When rhombohedral Na-Li-Ca-Bi compound Na<sub>2</sub>Li<sub>2</sub>CaBi<sub>2</sub> in R-3m is calculated with HSE06, the computed smallest direct gap is 0.895 eV.

When rhombohedral magnesium mercury zinc sulfide (MgHgZn<sub>2</sub>S<sub>4</sub>) in R3m is calculated with PBEsol, the computed smallest direct gap is 0.942 eV.

We ran r²SCAN+rVV10 on rhombohedral ScCuOS in R-3m and found that its computed smallest direct gap is 1.905 eV.

When monoclinic cadmium zinc selenide (CdZn<sub>2</sub>Se<sub>3</sub>) in Cc is calculated with HSE06, the computed smallest direct gap is 1.969 eV.

When AgMnO4 in P21/c is calculated with HSE12s, the computed smallest direct gap is 1.503 eV.

When the (0 1 0) facet of orthorhombic mercury zinc sulfide (Hg<sub>2</sub>ZnS<sub>3</sub>) in Cmc2<sub>1</sub> (3.5 Å thick) is calculated with HSEsol, the computed smallest direct gap is 2.270 eV.

When rhombohedral zinc telluride (ZnTe) in R-3m is calculated with HISS, the computed smallest direct gap is 1.911 eV and the hole mass (harmonic mean over directions) is 0.326 m_e. When ZnTe (F-43m) is measured, the band gap is 2.39 eV (2 K). When ZnTe (zincblende, F-43m) is measured, the hole mass is 0.65 m_e (300 K).

When the (1 0 0) facet of orthorhombic magnesium mercury telluride (MgHg<sub>2</sub>Te<sub>3</sub>) in Cmc2<sub>1</sub> (6.9 Å thick) is calculated with r2SCAN, the computed smallest direct gap is 2.105 eV.

We ran HSE06 on the (11-20) surface of Cd2ZnS2Te in P3m1 (10.4 Å film) and found that its computed smallest direct gap is 1.874 eV.

We ran r2SCAN on a tetragonal HgGa<sub>2</sub>Po<sub>4</sub>(1 0 1) slab in I-42m (11.0 Å thick) and found that its computed smallest direct gap is 0.811 eV.

We ran HSE06 on a monoclinic SrTeO<sub>4</sub>(0 1 0) slab in P2/c (6.0 Å thick) and found that its computed smallest direct gap is 3.938 eV.

We ran PBEsol on the (100) surface of Cs2N3Br in P4/mbm (12.5 Å film) and found that its computed smallest direct gap is 4.037 eV.

We ran N12 on the (0001) facet of rhombohedral lutetium oxide (Lu<sub>2</sub>O<sub>3</sub>) in R-3c (9.8 Å thick) and found that its computed smallest direct gap is 1.981 eV. Measurements on bulk Lu2O3 (Ia-3) find a band gap of 5.5 eV (optical edge).

We ran HSEsol+SOC on Ag5F3Br2 in C2/m and found that its computed smallest direct gap is 1.405 eV.

When a sheet of WMoSTe3 in P21/m (1 layer) is calculated with LDA, the computed smallest direct gap is 1.188 eV.

When the (1 1 0) facet of cubic magnesium silver phosphide (MgAgP) in F-43m (10.7 Å thick) is calculated with HSE12s, the computed smallest direct gap is 0.685 eV.